Within DFT-HSE06, PbMoO4 (I41/amd) is found to have a calculated E_g (direct) of 3.97 eV and a calculated E_g (with SOC) of 3.76 eV.
Within DFT-r2SCAN, lutetium orthoborate (LuBO3) (Pnma) is found to have a V/N of 11.5 Å^3/atom. As measured, LuBO3 (R-3c) has a volume of 11.31 Å³/atom (diffraction).
Li4CaCr3O12 (I-4) was studied in DFT-r2SCAN, where its formation energy from the elements equals -2.18 eV/atom.
Within DFT-r2SCAN, TiW7Si13N28 (R3) is found to have a G-modulus of 71 GPa and an E of 174 GPa.